Task: estimate the GGA-PBEsol result for Pr2O3 [P-3m1, trigonal] (ε_[0001] = +0.5%, uniaxial).
Answer: lattice parameter a 3.776 Å, c-axis length 5.887 Å, ρ 7.535 g/cc, average nearest-neighbor distance 2.342 Å, distance from oxygen to the closest atom in its first coordination shell 2.276 Å and largest O–ligand distance in the first coordination shell 2.607 Å
When unstrained Pr2O3 (hexagonal, P-3m1) is measured, a = 3.857, c = 6.012 Å and the density is 7.07 g/cm³.

Q: What does GGA-PBE give for SrPbNb2O6 [P4/mmm]?
A: The lattice parameter a is 4.066 Å, the c-axis length is 8.167 Å, the ρ is 7.091 g/cc, the average nearest-neighbor distance is 2.197 Å, the distance from oxygen to the closest atom in its first coordination shell is 2.018 Å and the largest O–ligand distance in the first coordination shell is 2.065 Å.

Q: What does GGA-PBEsol give for HfVCSi [R3m, rhombohedral] (at 5 gigapascals)?
A: The lattice parameter a is 3.058 Å, the c-axis length is 19.29 Å, the ρ is 8.599 g/cc, the average nearest-neighbor distance is 2.218 Å, the distance from silicon to the closest atom in its first coordination shell is 2.578 Å and the largest Si–ligand distance in the first coordination shell is 3.058 Å.

Task: estimate the GGA-PBEsol result for NbN [P6_3mc, hexagonal] (at 6 gigapascals).
Answer: lattice parameter a 3.115 Å, c-axis length 5.943 Å, ρ 7.112 g/cc, average nearest-neighbor distance 1.952 Å, distance from nitrogen to the closest atom in its first coordination shell 1.952 Å and largest N–ligand distance in the first coordination shell 2.067 Å
In experiments on NbN (hexagonal) at ambient pressure, the density is 8.4 g/cm³.

Task: estimate the GGA-PBEsol result for BaCaTi2O6 [P4/mmm, tetragonal] (ε_[001] = +1%, uniaxial).
Answer: lattice parameter a 5.527 Å, c-axis length 3.942 Å, ρ 5.091 g/cc, average nearest-neighbor distance 2.118 Å, distance from titanium to the closest atom in its first coordination shell 1.955 Å and largest Ti–ligand distance in the first coordination shell 1.971 Å

Task: estimate the PBE+D3(BJ) result for Sn3SSe5 [P3m1, trigonal] (ε_[0001] = -1.5%, uniaxial).
Answer: lattice parameter a 3.814 Å, c-axis length 17.63 Å, ρ 5.854 g/cc, average nearest-neighbor distance 2.698 Å, distance from selenium to the closest atom in its first coordination shell 2.714 Å and largest Se–ligand distance in the first coordination shell 2.721 Å

Q: What does GGA-PBEsol give for AuIn2 [Fm-3m, cubic]?
A: The lattice parameter a is 6.534 Å, the ρ is 10.16 g/cc and the average nearest-neighbor distance is 2.829 Å.
Experiment gives it a = 6.5 Å (C1 (fluorite or antifluorite type)) and a density of 10.3 g/cm³.

Task: estimate the GGA-PBEsol result for CoNiSi4 [R-3m, rhombohedral] (ε_[0001] = -1.5%, uniaxial).
Answer: lattice parameter a 3.783 Å, c-axis length 18.23 Å, ρ 5.071 g/cc, average nearest-neighbor distance 2.281 Å, distance from nickel to the closest atom in its first coordination shell 2.320 Å and largest Ni–ligand distance in the first coordination shell 2.324 Å

Q: What does GGA-PBE give for AuCuI2 [R3m, rhombohedral] (at 1.5 gigapascals)?
A: The lattice parameter a is 4.364 Å, the c-axis length is 21.91 Å, the ρ is 7.089 g/cc, the average nearest-neighbor distance is 2.632 Å and the mean radius of the first coordination shell around the iodine site is 2.644 Å.

Q: What does rev-vdW-DF2 give for MoReTe4 [C2/m] (+2.4% uniaxial strain along [010])?
A: The lattice parameter a is 28.97 Å, the lattice parameter b is 3.500 Å, the c-axis length is 6.140 Å, the ρ is 8.626 g/cc, the average nearest-neighbor distance is 2.702 Å and the distance from rhenium to the closest atom in its first coordination shell is 2.664 Å.

Q: What does GGA-PBEsol give for CdSnO3 [C2/m, monoclinic] (under biaxial strain of +0.8% in the (100) plane)?
A: The lattice parameter a is 11.91 Å, the lattice parameter b is 3.283 Å, the c-axis length is 7.398 Å, the ρ is 6.690 g/cc, the average nearest-neighbor distance is 2.060 Å and the distance from oxygen to the closest atom in its first coordination shell is 2.003 Å.
When unstrained CdSnO3 (perovskite type, Pnma) is measured, the density is 7.615 g/cm³ (X-ray cell volume).

Q: What does GGA-PBE give for TiNbCSi [R3m, rhombohedral] (at 5 gigapascals)?
A: The lattice parameter a is 3.053 Å, the c-axis length is 19.78 Å, the ρ is 5.646 g/cc, the average nearest-neighbor distance is 2.270 Å, the distance from niobium to the closest atom in its first coordination shell is 2.178 Å and the largest Nb–ligand distance in the first coordination shell is 2.178 Å.

Q: What does GGA-PBE give for ZnNb2Se6 [P4_2/mnm, tetragonal] (at 2 gigapascals)?
A: The lattice parameter a is 6.150 Å, the c-axis length is 11.06 Å, the ρ is 5.757 g/cc, the average nearest-neighbor distance is 2.542 Å, the distance from zinc to the closest atom in its first coordination shell is 2.522 Å and the largest Zn–ligand distance in the first coordination shell is 2.609 Å.

Task: estimate the GGA-PBE result for BaSc2ZrS4 [C2/m, monoclinic] (under biaxial strain of +1.5% in the (001) plane).
Answer: lattice parameter a 12.27 Å, lattice parameter b 3.782 Å, c-axis length 7.954 Å, ρ 4.070 g/cc, average nearest-neighbor distance 2.616 Å and distance from zirconium to the closest atom in its first coordination shell 2.684 Å

Q: What does GGA-PBE give for LiCo2Sn6 [P4/mbm, tetragonal]?
A: The lattice parameter a is 6.444 Å and the c-axis length is 8.566 Å.

Task: estimate the GGA-PBE result for CdZnTe2 [P-4m2, tetragonal].
Answer: lattice parameter a 4.498 Å, c-axis length 6.420 Å, ρ 5.536 g/cc and average nearest-neighbor distance 2.729 Å

Task: estimate the DFT-LDA result for KTlTeF6 [P4_2/mmc, tetragonal] (at 3 gigapascals).
Answer: lattice parameter a 5.774 Å, c-axis length 8.053 Å, ρ 6.002 g/cc, average nearest-neighbor distance 2.232 Å and mean radius of the first coordination shell around the fluorine site 2.056 Å

Task: estimate the GGA-PBE result for Sr2Ti2Sb2OF2 [I4/mmm, tetragonal].
Answer: lattice parameter a 4.111 Å, c-axis length 21.29 Å, ρ 5.245 g/cc, average nearest-neighbor distance 2.438 Å, distance from fluorine to the closest atom in its first coordination shell 2.498 Å and largest F–ligand distance in the first coordination shell 2.498 Å
Experimentally, it has a = 4.109 Å.

Q: What does PBE+D3(BJ) give for CuSnO2 [P4mm, tetragonal] (under biaxial strain of -2.4% in the (001) plane)?
A: The lattice parameter a is 3.738 Å, the average nearest-neighbor distance is 1.995 Å, the distance from oxygen to the closest atom in its first coordination shell is 1.913 Å and the largest O–ligand distance in the first coordination shell is 1.913 Å.

Task: estimate the GGA-PBEsol result for Mg2Mn3AlSe8 [R-3m, rhombohedral] (under biaxial strain of +1% in the (11-20) plane).
Answer: lattice parameter a 7.601 Å, c-axis length 18.74 Å, ρ 4.680 g/cc, average nearest-neighbor distance 2.552 Å, distance from manganese to the closest atom in its first coordination shell 2.551 Å and largest Mn–ligand distance in the first coordination shell 2.568 Å

Q: What does GGA-PBE give for La2WMoN6 [Pmm2] (at 10 GPa)?
A: The lattice parameter a is 3.916 Å, the lattice parameter b is 7.831 Å, the c-axis length is 4.095 Å, the ρ is 8.485 g/cc, the average nearest-neighbor distance is 2.034 Å and the distance from molybdenum to the closest atom in its first coordination shell is 1.792 Å.

Q: What does GGA-PBEsol give for KNbO3 [Pm-3m, cubic]?
A: The lattice parameter a is 3.986 Å, the ρ is 4.719 g/cc and the average nearest-neighbor distance is 2.158 Å.
Experimentally, KNbO3 (Pm-3m) has a = 4.007 Å (cubic perovskite) and a density of 4.634 g/cm³ (cubic perovskite, calculated from crystal structure).

Task: estimate the GGA-PBEsol result for HfTiO4 [R-3m, rhombohedral] (at 10 gigapascals).
Answer: lattice parameter a 3.452 Å, c-axis length 16.59 Å, ρ 8.450 g/cc, average nearest-neighbor distance 2.063 Å, distance from hafnium to the closest atom in its first coordination shell 2.126 Å and largest Hf–ligand distance in the first coordination shell 2.145 Å
When HfTiO4 (Pbcn) at ambient pressure is measured, the density is 7.21 g/cm³.

Q: What does GGA-PBE give for cubic HgF2?
A: The lattice parameter a is 5.651 Å, the ρ is 8.782 g/cc and the average nearest-neighbor distance is 2.447 Å.
When HgF2 (Fm-3m) is measured, a = 5.551 Å (fluorite or antifluorite).